| crystal | space group | system | functional | remark | result | observed |
|---|---|---|---|---|---|---|
| Cl | P21/c | - | rVV10 | without LO-TO splitting | highest phonon wavenumber at q = 0 (without LO–TO splitting) 421 cm^-1 | Cl (Cmce): highest zone-centre phonon = 539 cm⁻¹ (Raman spectroscopy) |
| PbTlBr3 | R3c | - | SevenNet-l3i5 (machine-learned potential) | - | ΔEf -1.00 eV/atom | - |
| ZrRuPtZn | Pmmm | - | SG4 | - | average DOS within approximately ±0.2 eV of the Fermi level 0.178 states/eV per atom; average Fermi velocity 5.534 10⁵ m/s | - |
| RhTiAs | F-43m | ε_[111] = +2%, uniaxial | PBEsol on HSE06 bands with spin–orbit coupling | - | electron mobility (directional average, 300 K) 103.6 cm2/V·s; electron mobility parallel to the applied stress at room temperature 106.6 cm2/V·s; mean transverse electron mobility (⊥ to the loading axis, 300 K) 102.1 cm2/V·s | - |
| Al3BSb2As2 | Amm2 | - | LDA | - | Γ-point frequency of the computational cell's topmost phonon branch 550.6 cm^-1; energy relative to the composition-weighted average of Al3BSb4 and Al3BAs4 in their Amm2 forms 39.67 meV/atom | - |
| Zr3O | R-3c | - | PBEsol | - | ΔEf -1.48 eV/atom | - |
| MgZn2O3 | P-4m2 | - | PBEsol | - | atomic volume 11.8 Å³/atom | - |
| CdZn4O5 | R3m | +1% biaxial strain in the (0001) plane | r²SCAN | - | wavenumber of the lowest-lying optical phonon at the Brillouin zone centre (negative if imaginary) 37.93 cm^-1 | - |
| Ga3ZnY2 | P3m1 | - | PBEsol | without LO-TO splitting | highest phonon wavenumber at q = 0 (without LO–TO splitting) 227 cm^-1 | - |
| MoTa4C4 | I4/m | - | PBEsol | - | wavenumber of the lowest-lying optical phonon at the Brillouin zone centre (negative if imaginary) 145.7 cm^-1 | - |
| Cu2MgGeTe4 | I-42m | - | r²SCAN | - | crystal density 5.359 g/cm3; mean nearest-neighbour distance 2.611 angstrom; lattice parameter a 6.167 angstrom; c-axis length 11.97 angstrom; mean distance d_avg of the 4 nearest atoms from the Mg site 2.807 angstrom | - |
| YLa2Cl3 | C2/m | - | HSE06+D3(BJ) | - | calculated band-gap energy 0.00 eV | - |
| Mn2V | I4/mmm | - | PET-OMat-S (machine-learned potential) | - | atomic volume 11.6 Å³/atom | - |
| PbIr2Sc | Fm-3m | - | r²SCAN+SOC | - | net spin moment 0.24 μB per atom | - |
| K2CrOCl5 | Cm | - | PBEsol | doubtful | me* 6.96 m0 | - |
| CsRbCaBrI3 | Imm2 | on the lattice of CsRbCaClI3 | r²SCAN | - | mean nearest-neighbour distance 3.174 angstrom; mean distance d_avg of the 2 nearest atoms from the Br site 2.681 angstrom | - |
| TlAg2NaCl6 | R3 | - | PET-OMat-S (machine-learned potential) | - | bulk modulus K 27 GPa | - |
| GaLaGe | P6/mmm | - | PBEsol | - | ΔEf -0.76 eV/atom | - |
| Hg3Cd3Se2Te4 | Cm | ε_[010] = +2.4%, uniaxial | PET-MAD-S 1.6 (machine-learned potential) | - | wavenumber of the lowest-lying optical phonon at the Brillouin zone centre (negative if imaginary) 21.11 cm^-1 | - |
| Ag2LiSbS4 | I-4 | - | PET-OMat-S (machine-learned potential) | - | bulk modulus K 39 GPa | - |
| Ti2PtRuSi2 | Pmn21 | - | LAK | doubtful: it includes the strain energy of another functional's geometry | ΔEf -0.94 eV/atom | - |
| α-B | R-3m | +0.75% uniaxial strain along [11-20] | r²SCAN | - | atomic volume 7.3 Å³/atom | unstrained B (R-3m): volume = 7.32 Å³/atom (diffraction) |
| ordered Sc0.5Ga0.25Al0.25N | P3m1 | - | SevenNet-l3i5 (machine-learned potential) | - | elastic stiffness coefficient c44 48.57 GPa; Poisson's ratio (Hill) 0.335; aggregate compressional wave velocity VP 7.806 km s⁻¹; polycrystalline transverse sound velocity 3.888 km s⁻¹; elastic Debye temperature θD 554.1 K | - |
| ZnAlV6 | Amm2 | - | r²SCAN | - | crystal density 6.122 g/cm3; mean nearest-neighbour distance 2.539 angstrom; lattice parameter a 4.303 angstrom; b-axis length 5.715 angstrom; c-axis length 8.780 angstrom; mean distance d_avg of the 12 nearest atoms from the Zn site 2.696 angstrom | - |
| rock-salt TiN | Fm-3m | +2% biaxial strain in the (111) plane | PET-MAD-S 1.6 (machine-learned potential) | - | E(ε) − E(0) 10.02 meV/atom; mean in-plane stress σ∥ (positive = tensile) 8.328 GPa | - |
| Ga4NP3 | R3m | - | PET-OMAD-S (machine-learned potential) | - | ΔEf -0.28 eV/atom | - |
| Ca4Au | Pm-3m | - | LDA | - | average DOS within approximately ±0.2 eV of the Fermi level 1.025 states/eV per atom | - |
| InTeS | Cmcm | under an applied pressure of 3 GPa | HSE06 | - | calculated band-gap energy 0.00 eV | - |
| L12 Pt3Zr | - | - | TM | - | average DOS within approximately ±0.4 eV of the Fermi level 0.289 states/eV per atom | - |
| RuIr | Pm-3m | - | WC | - | average DOS within approximately ±0.2 eV of the Fermi level 2.025 states/eV per atom; average Fermi velocity 3.079 10⁵ m/s; DOS spin polarization near EF 9.10 %; maximum site-projected spin moment 0.368 μ_B | - |
| AlY3N | Pm-3m | +0.8% biaxial strain parallel to (111) | r²SCAN | - | ρ0λ along c 22.54 10⁻¹⁶ Ω m²; E(ε) − E(0) 1.808 meV/atom; mean in-plane stress σ∥ (positive = tensile) 1.635 GPa | - |
| Zn3CdMg2O6 | P3m1 | (10-10) in-plane biaxial strain of +1.6%, no out-of-plane cell relaxation | DD-r²SCANH | - | calculated band-gap energy 3.76 eV | - |